| Crystal | Symmetry | Case | Functional | Remark | Result | measured |
|---|---|---|---|---|---|---|
| ordered Mg₀.₅Zn₀.₅Se | P4̄m2, tetragonal | (001) in-plane biaxial strain of +1.5% | mBEEF | - | energy relative to the unstrained cell 2.924 meV/atom; mean in-plane stress, positive in tension 0.996 GPa | - |
| CsKLiP | R3m | - | SCAN+rVV10 | doubtful: it relaxed to a cell whose proportions differ from the given one's by over 8% | mean electron effective mass 0.16 electron masses | - |
| Li2TiF6 | Fm-3m | - | GGA-PBEsol | doubtful | mean electron effective mass 6.03 electron masses | - |
| AuGaS₂ | I4̄2d, tetragonal | - | TASK | - | hole mass (harmonic mean over directions) 0.425 m_e | - |
| Si4Ge3Sn | Cm | -2% biaxial strain in the (001) plane | WC | - | calculated band gap 0.0 eV | - |
| HfAsP | P4/nmm, tetragonal | - | LDA | - | formation energy -0.9 eV per atom | - |
| ordered Sn₀.₅Ge₁.₅C | Cm, monoclinic | P = 2 GPa | PBEsol+SOC | - | density of states within about 0.2 eV of the Fermi level 0.283 states/eV per atom | - |
| ordered Sc₀.₂₅In₀.₅Al₀.₂₅N | Cmmm, orthorhombic | uniaxially strained by -3% along [001] | DD-RSH-CAM | - | calculated band gap 2.2 eV | - |
| RhNiSb | P4/nmm, tetragonal | - | GGA-PBEsol | - | density of states within about 0.2 eV of the Fermi level 0.166 states/eV per atom; shear modulus (Hill average) 47.29 GPa; Young's modulus (Hill average) 130.8 GPa; elastic constant C11 230.3 GPa; elastic constant C12 166.4 GPa; elastic constant C13 149.7 GPa | - |
| Sc4S | R-3m | - | r²SCAN | without LO-TO splitting | highest zone-center phonon frequency 341 cm⁻¹ | - |
| wolframite-type gallium tantalate | - | - | OFR2 | - | volume 11 Å³ per atom | - |
| CuAu-type copper indium sulfide | - | (110) in-plane biaxial strain of +1.5% | LDA | without LO-TO splitting | highest zone-center phonon frequency 313 cm⁻¹ | unstrained CuInS2 (I-42d): highest zone-centre phonon 328 cm⁻¹ (infrared spectroscopy) |
| Ta₄Ga₂CN | P3̄m1, trigonal | - | vdW-DF3-opt1 | - | calculated band gap 0.0 eV | - |
| BaFeCoP₂ | I4̄m2, tetragonal | - | r²SCAN | - | volume 18 Å³ per atom | - |
| ordered Sc₀.₂₅Ga₀.₂₅Al₀.₅N | Pmm2, orthorhombic | (001) in-plane biaxial strain of +3% | r²SCAN | - | lattice constant a 3.293 Å; lattice constant b 6.602 Å; lattice constant c 4.357 Å; density 3.938 g/cm³; mean distance to the nearest neighbour 1.948 Å; shortest distance from Al to its first shell of neighbours 1.923 Å | - |
| ordered In₀.₄Al₀.₆As₀.₆P₀.₄ | R3m, rhombohedral | P = 4.5 GPa | MS-B86bl | - | volume 23 Å³ per atom | - |